Calculated properties

Q: What does DFT-r2SCAN give for an aluminum substitutional on boron (site 3 of 3) in B3 Hf2 (Cmcm) (1/30 substitution)?
A: The mean density of states in a window of roughly ±0.4 eV centred on EF is 0.258 states/eV per atom.

Task: estimate the WC result for Ag3 Ba1 In4 (P4/mmm).
Answer: mean density of states in a window of roughly ±0.4 eV centred on EF 0.442 states/eV per atom

Task: estimate the SCAN result for B3 C5 Ce4 (Pmm2) (remark: doubtful: it includes the strain energy of another functional's geometry).
Answer: enthalpy of formation -0.43 eV/atom

Q: What does DFT-PBEsol give for Co3Al2Si (P4/mmm)?
A: The magnetic moment is 0.19 μB per atom.

Q: What does DFT-PBEsol give for the (11-20) surface of CsTbS2 (R-3m) (4.1 Å film)?
A: The mean nearest-neighbour distance is 2.810 Å, the separation of the film's two opposite outermost atomic planes is 2.755 Å and the shortest interatomic distance is 2.583 Å.

Task: estimate the DFT-PBEsol result for Al1 Ca2 Nb1 O6 (P2_1/c).
Answer: B0 183 GPa

Task: estimate the DFT-PBEsol result for a (10-10) thin film of Cr2 Ti1 (ca. 8 Å thick, outermost chromium exchanged for manganese).
Answer: E_vac − EF 4.12 eV

Task: estimate the MACE-MPA-0 (machine-learned potential) result for ScCuAlIn (Pmmm).
Answer: average volume per atom 18.0 Å³/atom

Q: What does DFT-r2SCAN give for LaIrRhO6 (P312) (remark: not the ground state)?
A: The mean density of states in a window of roughly ±0.4 eV centred on EF is 0.397 states/eV per atom, the spin polarisation of the electronic states near the Fermi level is -38.46 %, the highest spin magnetic moment among all atomic sites is 1.203 μ_B and the mixing enthalpy with respect to P-31m LaIr2O6 and P-31m LaRh2O6 is -23.69 meV/atom.

Task: estimate the DFT-HSE06 result for Mo1 Ta6 (R-3).
Answer: calculated Eg 0.00 eV

Task: estimate the DFT (LDA) result for the (110) surface of MgPdAuZn (F-43m) (13.3 Å film).
Answer: calculated Eg 0.00 eV

Task: estimate the DFT-HSE06 result for Fe2 Ga1 Y2 (P2/m).
Answer: mean density of states in a window of roughly ±0.4 eV centred on EF 0.502 states/eV per atom

Q: What does DFT-r2SCAN give for Al4 Fe2 Sc1 (I4/mmm)?
A: The lattice parameter a is 6.441 Å and the lattice parameter c is 5.001 Å.

Task: estimate the DFT-HSE06 result for Ge5 Se2 Sn3 Te6 (Cm).
Answer: calculated largest gap near EF 0.457 eV and calculated energy separation between the highest filled and lowest empty states 0.457 eV

Q: What does optPBE-vdW give for the (010) surface of Ti4TaMn (C2/m) (8.9 Å film)?
A: The E_vac − EF is 4.44 eV.

Task: estimate the DFT-HSE06 result for C1 Cd1 F1 K1 O3 (P-6c2).
Answer: calculated largest gap near EF 4.924 eV and calculated energy separation between the highest filled and lowest empty states 4.924 eV
Experiment gives C1 Cd1 F1 K1 O3 (P-6m2) an optical gap of 5.46 eV (powder, UV-vis diffuse reflectance).